With r2SCAN, we obtain for the (1 0 0) facet of Al₂Ba₃N₄ (No. 52) a specific surface energy of 0.91 J m-2.
With r2SCAN+rVV10, we obtain for AsBeLi (No. 129) a magnetic moment of 0.00 μB per atom.
With r2SCAN, against HSE06's band edges, we obtain for Na on Sr's site in SrY2O4 (Pnma) an EC − ED of 4.75 eV, an acceptor ionisation energy (EA − EV) of 0.72 eV and a deepest defect transition level, from the nearer of the VBM and CBM of 0.72 eV.
Calculations on Ag₂BeSiTe₄ (No. 121) (nonmagnetic calculation) with r2SCAN yield an E_f of -0.14 eV atom⁻¹.
Calculations on SSb (No. 14) with r2SCAN+rVV10 yield a magnetic moment of 0.00 μB per atom.
Calculations on Co₃Fe₈O₁₆Zn (No. 115) with r2SCAN+U yield a G of 73 GPa and an E of 192 GPa.
Calculations on interstitial Hg in Zn3SeS2 (Cc) with the study of a defect in DD-RSH-CAM (with r2SCAN's lattice and size correction) yield a depth of the defect donor level below the conduction band edge (DD-RSH-CAM functional) of 1.20 eV and a depth of the deepest CTL from the closest band edge (DD-RSH-CAM functional) of 1.20 eV.
Measurements on PtSi (Pnma) find a formation enthalpy of -120 kJ/mol (298.15 K). With r2SCAN, we obtain for orthorhombic PtSi (Pnma) an E_f of -0.69 eV atom⁻¹.